CsCl-type PdAl by PET-OMAD-S (machine-learned potential) -> average volume per atom 14.1 Å^3/atom
TiO$_{2}$ (space group C2/c) by PBEsol -> average volume per atom 16.4 Å^3/atom [measured: TiO2 (P42/mnm): volume = 10.38 Å³/atom (diffraction)]
SbI$_{3}$ (space group P-31m) by PET-OMAD-S+D3(BJ) (machine-learned potential) -> bulk modulus B 18 GPa
CoCu3Al3 (space group R3m) by PBEsol -> N(E) within ~0.2 eV of E$_{F}$ 0.496 states/eV per atom, spin polarization around the Fermi energy -11.46 %, maximum spin magnetic moment on a single atom 0.551 μ_B
Y$_{4}$MnFe$_{3}$Si$_{4}$ (space group P-4m2) by PET-OMat-S (machine-learned potential) (remark: without LO-TO splitting) -> ω$_{max}$(Γ) 383 1/cm
ordered WS$_{1.5}$Te$_{0.5}$, freestanding sheet by RPBE (remark: doubtful) -> ionisation energy 4.73 eV
ordered W$_{0.375}$Mo$_{0.625}$N (space group P-3m1) by PW91 (remark: doubtful: the cells may differ in a second way, such as a distortion that only some of them made, so their differences needn't come from the stated change) -> N(E) within ~0.4 eV of E$_{F}$ 0.453 states/eV per atom
CdSnO$_{3}$ (space group C2/m), +0.8% (100) biaxial strain by PBEsol -> electron effective mass 0.20 m0
TaIrO4 (space group Cmmm), on the lattice of TaNbO4 by PBE -> N(E) within ~0.2 eV of E$_{F}$ 0.392 states/eV per atom, spin polarization around the Fermi energy -6.19 %, maximum spin magnetic moment on a single atom 0.140 μ_B
Y$_{2}$Sc$_{2}$GaN$_{5}$ (space group R3m) by r²SCAN -> directional harmonic mean hole mass ⟨1/m$_{h}$*⟩⁻¹ 0.576 m0
SnSi$_{2}$Ge$_{3}$ (space group Imm2), -3% [010] uniaxial strain, lateral dimensions fixed by PBEsol -> mean distance to the closest neighbouring atom 2.399 Å, minimum first-shell distance around Sn 2.581 Å, longest Sn bond length in the first coordination shell 2.605 Å
Ca$_{4}$Fe$_{9}$O$_{17}$ (space group C2) by PBE+U -> lattice parameter along the a axis 10.55 Å, b-axis lattice constant 6.074 Å, unit-cell parameter c 11.53 Å, conventional unit-cell parameter β 98.70 ° [measured: a = 10.442, b = 6.024, c = 11.368 Å (powder X-ray diffraction, on the paper's own axes)]
spinel CdAl2S4 (space group Fd-3m) by SCAN (remark: doubtful) -> directional harmonic mean hole mass ⟨1/m$_{h}$*⟩⁻¹ 0.458 m0
VNbO4 (space group Cmmm), -1% biaxial strain in the (100) plane by PBE -> total magnetic moment per atom 0.31 μ_B/atom
AlBP$_{2}$ (space group C2/m) by rev-vdW-DF2 -> average volume per atom 15.8 Å^3/atom
ScAu2 (space group I4/mmm) by r²SCAN -> N(E) within ~0.2 eV of E$_{F}$ 0.340 states/eV per atom, average v$_{F}$ 6.058 10⁵ m/s